First-principles data

alpha-Ta5Si3 (space group I4/mcm); rSCAN; V/N 15.8 Å³ per atom; vs measured: volume = 15.76 Å³/atom (diffraction)
trigonal Rh₄CoAl₃ (space group P3m1, #156); PET-OMat-S (machine-learned potential); V/N 13.8 Å³ per atom
BaSrTi2O6 (space group P4/mmm), +1% uniaxial strain along [110]; rigid-ion Morse (force field); V/N 12.5 Å³ per atom
wurtzite indium arsenide, +1.5% (0001) biaxial strain; DFT-LDA; V/N 28.1 Å³ per atom; vs measured: unstrained InAs (F-43m): volume = 27.79 Å³/atom (diffraction)
trigonal PbZnSSe (space group P3m1, #156); PET-MAD-S 1.6 (machine-learned potential); V/N 28.1 Å³ per atom
hexagonal Ta₂VN₃ (space group P6̄2m, #189); DFT (PBEsol); V/N 10.7 Å³ per atom
WAl4 (space group Cm); r2SCAN meta-GGA; V/N 15.8 Å³ per atom
rhombohedral Hf₂Ti₂C₃N (space group R3m, #160); PET-OMAD-S (machine-learned potential); V/N 10.9 Å³ per atom